Ti₂V₃Rh (space group R-3m); hybrid DFT (HSE06); lowest optical phonon at the zone centre (negative if imaginary) 171.2 cm⁻¹
Ga₄Al₂As₃Sb₃ (space group P3m1), +1.5% (0001) biaxial strain; N12-SX; computed band gap 0.31 eV
Ca₂ZnS₃ (space group P-3m1); DFT (r2SCAN); elastic constant C13 43.86 GPa; elastic constant C33 125.7 GPa; elastic constant C44 29.16 GPa; Poisson's ratio (Hill average) 0.387; longitudinal speed of sound in a polycrystal 5.390 km/s; transverse speed of sound in a polycrystal 2.318 km/s
NaGaBi (space group C2/m); TM (remark: doubtful: it includes the strain energy of another functional's geometry); formation energy -0.13 eV/atom
YZnSbO (space group P4/nmm); WC (remark: doubtful: it includes the strain energy of another functional's geometry); formation energy -1.74 eV/atom
Fe₂CoGe (space group F-43m), -2% (110) biaxial strain; MS-B86bl; magnetic moment 1.26 μB/atom [observed: unstrained Fe2CoGe (F-43m): saturation moment per atom = 1.25 μB (polycrystal, 5 K, SQUID magnetometry at 5 T)]
HgZn₃Se₂Te₂ (space group Pmm2); Stillinger-Weber (force field); lowest optical phonon at the zone centre (negative if imaginary) 46.12 cm⁻¹
lutetium orthotantalate (space group I4₁/a); DFT (r2SCAN); formation energy -3.54 eV/atom
CdZn₄S₂Te₃ (space group Cm); Stillinger-Weber (force field); volume 25.8 Å³/atom
MgRhF₆ (space group P3); DFT (r2SCAN); density of states within about 0.4 eV of the Fermi level 0.524 states/eV per atom; spin polarisation near the Fermi level -60.81 %; largest spin moment on one atom 0.917 μB; energy relative to the R-3 order 70.41 meV/atom
Sr₂In₆Sn (space group P-3m1); r2SCAN+SOC (remark: doubtful); density of states within about 0.2 eV of the Fermi level 0.434 states/eV per atom
B2PAs (space group P3m1), -2.4% biaxial strain in the (0001) plane; GFN1-xTB (tight binding); volume 12.0 Å³/atom
CaPAsO₆ (space group P312); DFT (r2SCAN); electron effective mass 0.59 m_e
GaAl4AsSb4 (space group Imm2), at 3 GPa; revTPSS; hole mass (harmonic mean over directions) 0.190 m_e
Ba₂Ir₂Al₇Sn (space group P2/m); DFT-PBEsol; lowest optical phonon at the zone centre (negative if imaginary) 34.70 cm⁻¹
InSiO₃ (space group P-31m), lattice parameters set to InGeO₃ values; DFT-PBEsol; elastic constant C13 37.70 GPa; elastic constant C33 124.5 GPa; elastic constant C44 41.17 GPa; Poisson's ratio (Hill average) 0.246; longitudinal speed of sound in a polycrystal 5.954 km/s; transverse speed of sound in a polycrystal 3.455 km/s
ZrPb (space group I4₁/amd); DFT (r2SCAN); density of states within about 0.2 eV of the Fermi level 0.715 states/eV per atom; mean Fermi velocity 3.819 10⁵ m/s
stannous bromide (space group Pnma), [001] axis strained uniaxially by -3%; r2SCAN+rVV10; longest distance from Sn to its first shell of neighbours 3.828 Å; mean transverse strain 1.141 %
Pb₃S₂Br₂ (space group C2/m); DFT-PBEsol; hole mass (harmonic mean over directions) 0.394 m_e; shear modulus (Hill average) 6.85 GPa; Young's modulus (Hill average) 18.17 GPa; Poisson's ratio (Hill average) 0.326; longitudinal speed of sound in a polycrystal 2.050 km/s
Nb₂Co (space group P-3m1); DFT-PBEsol; volume 15.0 Å³/atom
TiIr₄Ge₃ (space group I4/mmm); rev-vdW-DF2; formation energy -0.11 eV/atom
ScAgCu₂F₈ (space group I-4); LDA+U (remark: doubtful); largest spin moment on one atom 0.821 μB
PbCrF₄ (space group C2/m); DFT-PBEsol; hole mass (harmonic mean over directions) 3.598 m_e; shear modulus (Hill average) 20.09 GPa; Young's modulus (Hill average) 52.80 GPa; largest spin moment on one atom 3.612 μB; Poisson's ratio (Hill average) 0.314; longitudinal speed of sound in a polycrystal 3.521 km/s
KHfS₂ (space group R-3m); MS2 (remark: doubtful: it includes the strain energy of another functional's geometry); formation energy -1.58 eV/atom
In₂AlP₂As (space group I4/mmm); DFT (r2SCAN) (remark: without LO-TO splitting); highest zone-center phonon 240 cm-1
Ba2Mg6Si2Ge (space group Imm2); PET-OMat-S (machine-learned potential); transverse speed of sound in a polycrystal 3.070 km/s; elastic Debye temperature 339.5 K
InAu2Sb (space group P-1); DFT (r2SCAN); formation energy -0.13 eV/atom
Mg2CdHgSe4 (space group I-42m); DFT (LDA); formation energy -0.81 eV/atom
BaPdO₃ (space group P6₃mc); hybrid DFT (HSE06); formation energy -1.46 eV/atom
Ag3AsO4 (space group P-43n), -1% biaxial strain in the (001) plane; hybrid DFT (HSE06) (remark: doubtful); computed smallest direct gap 1.292 eV [observed: Ag3AsO4 (P-43n): optical gap = 1.55 eV (from a Tauc plot for direct transitions, at an unstated temperature, by diffuse reflectance, on a powder)]
V₆GaFe (space group Pm-3); DFT (r2SCAN); density 6.977 g/cm³; mean distance to the nearest neighbour 2.357 Å; lattice constant a 4.682 Å; mean distance from the Fe site to its 12 nearest neighbours 2.602 Å
Y₂BiO₂ (space group I4/mmm); DFT-PBEsol; formation energy -2.80 eV/atom